crystal & symmetry & case & functional & ΔH_f [eV/atom] & measured \\
\hline
Mn1.5Cr0.5B & I4/mcm & random alloy & r²SCAN & -0.3 & - \\
Fe3 Hf2 Sc1 & P4/mmm & - & r²SCAN & 0.0 & - \\
SrxCa1−xWO4 (x = 0.75) & I4_1/a & random substitutional alloy & r²SCAN & -2.9 & - \\
CuAu-ordered In0.5Al0.5As & - & - & r²SCAN+rVV10 & -0.5 & - \\
Ba3 Ir1 Mn2 O9 & R-3m & - & r²SCAN & -2.3 & - \\
Ag2PtBr8 & C2/m & - & r²SCAN+rVV10 & -0.3 & - \\
Pd1−xAlx (x = 0.746) & Fm-3m & random substitutional alloy & r²SCAN & -0.4 & - \\
MoxNb1−xSe2 (x = 0.5) & R3m & random substitutional alloy & r²SCAN+rVV10 & -0.9 & - \\
Ag2BeSnTe4 & I-42m & - & r²SCAN+rVV10 & -0.2 & - \\
rankinite (tricalcium disilicate) & - & - & r²SCAN & -3.3 & formation enthalpy = -946.7 kcal/mol (rankinite, 298 K) \\
Ag4 Ca3 In2 & C2/m & - & r²SCAN & -0.4 & - \\
(SbxRh1−x)2Te3 (x = 0.9585) & R-3m & random substitutional alloy & r²SCAN+rVV10 & -0.1 & - \\
Ba4 O12 Ti1 Zr3 & I4mm & - & r²SCAN & -3.5 & - \\
Br2 Ho1 O2 Tb1 & P4mm & - & r²SCAN+rVV10 & -3.3 & - \\
Nb2 O12 Y5 & C2/m & - & r²SCAN & -3.6 & - \\
B1 Ge3 Nb5 & P6_3/mcm & - & r²SCAN & -0.6 & - \\
VxRh1−xO2 (x = 0.5) & Pmma & random substitutional alloy & r²SCAN+U & -1.7 & - \\
ScxY1−xAlO3 (x = 0.5) & Pnma & random substitutional alloy & r²SCAN & -3.6 & - \\
ZnV1.5Rh0.5O4 & I41/a & random alloy & r²SCAN+U & -2.1 & - \\
(InxAl1−x)2O3 (x = 0.625) & R-3c & random substitutional alloy & r²SCAN & -2.3 & - \\
Sb3O4F & P21/c & - & r²SCAN & -1.6 & - \\
columbite-type calcium metaniobate & - & - & r²SCAN & -3.1 & formation enthalpy = -2664 kJ/mol (powder, 298.15 K) \\
Cr1 O10 Ti1 V2 & P-4m2 & - & r²SCAN+rVV10 & -2.4 & - \\
c-boron nitride & - & - & r²SCAN & -1.3 & formation enthalpy = -266.9 kJ/mol (powder, 298.15 K, fluorine bomb calorimetry) \\